Within DFT (PBEsol), β-ReO2 is found to have an average volume per atom of 10.3 Å³/atom. As measured, ReO2 (Pbcn) has a volume of 10.41 Å³/atom (diffraction).